First-principles data

compound & space group & functional & remark & result & experiment \\
\hline
CrSeCl & Pnma & PBE & - & maximum local magnetic moment 2.86 μB; saturation magnetization 0.00 T; energy by which FM order is favored over the best competing order -2 meV per magnetic atom & - \\
Li3MgCo4O8 & R-3m & r2SCAN+U & the magnetic order is undecided & maximum local magnetic moment 2.60 μB; saturation magnetization 0.26 T; energy by which FM order is favored over the best competing order 0.0 meV per magnetic atom & - \\
PaMo6S8 & R-3 & r²SCAN & the magnetic order is undecided & maximum local magnetic moment 0.92 μB; saturation magnetization 0.04 T; energy by which FM order is favored over the best competing order 0.0 meV per magnetic atom & - \\
NaCr$_{3}$O$_{8}$ & C2/m & r²SCAN & - & maximum local magnetic moment 2.24 μB; saturation magnetization 0.00 T; energy by which FM order is favored over the best competing order -10 meV per magnetic atom & - \\
TlPdF6 & P42/m & r²SCAN & - & maximum local magnetic moment 0.62 μB; saturation magnetization 0.00 T; energy by which FM order is favored over the best competing order -8 meV per magnetic atom & - \\
CsKMn2P2 & P4/nmm & r²SCAN & - & maximum local magnetic moment 3.90 μB; saturation magnetization 0.00 T; energy by which FM order is favored over the best competing order -437 meV per magnetic atom & - \\
TlTiCl3 & C2/m & r2SCAN+U+rVV10 & - & maximum local magnetic moment 1.48 μB; saturation magnetization 0.00 T; energy by which FM order is favored over the best competing order -90 meV per magnetic atom & - \\
PdCrS2 & R-3m & r²SCAN & - & maximum local magnetic moment 2.51 μB; saturation magnetization 0.00 T; magnitude of the spin polarization at the Fermi level 0.0 %; energy by which FM order is favored over the best competing order -40.1 meV per magnetic atom & - \\
Hg3AlO2F6 & R-3m & r2SCAN+rVV10 & - & maximum local magnetic moment 0.44 μB; saturation magnetization 0.00 T; energy by which FM order is favored over the best competing order -6 meV per magnetic atom & - \\
TlFe2F7 & Pmc21 & r2SCAN+U & - & maximum local magnetic moment 4.04 μB; saturation magnetization 0.00 T; energy by which FM order is favored over the best competing order -104.7 meV per magnetic atom & - \\
CeCr2Si2C & P4/mmm & PBE & - & maximum local magnetic moment 0.27 μB; saturation magnetization 0.00 T; magnitude of the spin polarization at the Fermi level 0.0 %; energy by which FM order is favored over the best competing order -2 meV per magnetic atom & - \\
Y$_{2}$NbBe$_{4}$S & P3m1 & r²SCAN & - & maximum local magnetic moment 0.22 μB; saturation magnetization 0.07 T; magnitude of the spin polarization at the Fermi level 39 % & - \\
NaCu$_{2}$Mo$_{2}$Cl$_{9}$ & P$\bar{6}$ & r²SCAN & - & maximum local magnetic moment 1.75 μB; saturation magnetization 0.00 T & - \\
Li$_{5}$MnO$_{6}$ & C2/m & r2SCAN+U & - & maximum local magnetic moment 2.41 μB; saturation magnetization 0.70 T; magnitude of the spin polarization at the Fermi level 100 %; energy by which FM order is favored over the best competing order 34.8 meV per magnetic atom & - \\
Ba$_{3}$La$_{2}$Cu$_{4}$O$_{10}$ & I4mm & r²SCAN & - & maximum local magnetic moment 0.74 μB; saturation magnetization 0.00 T; energy by which FM order is favored over the best competing order -78 meV per magnetic atom & - \\
spinel zinc thiochromite & Fd$\bar{3}$m & r2SCAN+rVV10 & - & maximum local magnetic moment 2.76 μB; saturation magnetization 0.57 T; energy by which FM order is favored over the best competing order 0.0 meV per magnetic atom & saturation moment per atom = 0.8571 μB (single crystal, in a saturating field, 1.5 K, pulsed-field magnetisation) \\
Co3Ga & Fm-3m & r²SCAN & - & maximum local magnetic moment 2.12 μB; saturation magnetization 1.28 T; magnitude of the spin polarization at the Fermi level 61 %; energy by which FM order is favored over the best competing order 73.5 meV per magnetic atom & - \\
Ca$_{2}$Zr$_{2}$Co$_{3}$Si$_{3}$ & P4/nmm & r²SCAN & the magnetic order is undecided & maximum local magnetic moment 0.40 μB; saturation magnetization 0.00 T; magnitude of the spin polarization at the Fermi level 0.0 %; energy by which FM order is favored over the best competing order -1 meV per magnetic atom & - \\
Bi$_{2}$NiHfO$_{6}$ & R3 & r²SCAN & - & maximum local magnetic moment 1.67 μB; saturation magnetization 0.00 T; energy by which FM order is favored over the best competing order -2 meV per magnetic atom & - \\
CsMn2Be2As3 & R-3m & r2SCAN+rVV10 & - & maximum local magnetic moment 3.91 μB; saturation magnetization 0.00 T; energy by which FM order is favored over the best competing order -298 meV per magnetic atom & - \\
Na3Ni5O10Br2 & P1 & r2SCAN+U & the magnetic order is undecided & maximum local magnetic moment 0.93 μB; saturation magnetization 0.00 T; energy by which FM order is favored over the best competing order 0.0 meV per magnetic atom & - \\
Ba$_{2}$Mn$_{2}$SnP$_{4}$ & P$\bar{4}$m2 & r²SCAN & - & maximum local magnetic moment 3.69 μB; saturation magnetization 0.00 T; energy by which FM order is favored over the best competing order -518 meV per magnetic atom & - \\
MgMn$_{7}$O$_{8}$ & P$\bar{4}$2m & r2SCAN+U & - & maximum local magnetic moment 4.03 μB; saturation magnetization 0.28 T; energy by which FM order is favored over the best competing order -162 meV per magnetic atom & - \\
Nb2FeB2H & P4/mbm & r²SCAN & - & maximum local magnetic moment 1.82 μB; saturation magnetization 0.00 T; magnitude of the spin polarization at the Fermi level 0.0 %; energy by which FM order is favored over the best competing order -46 meV per magnetic atom & - \\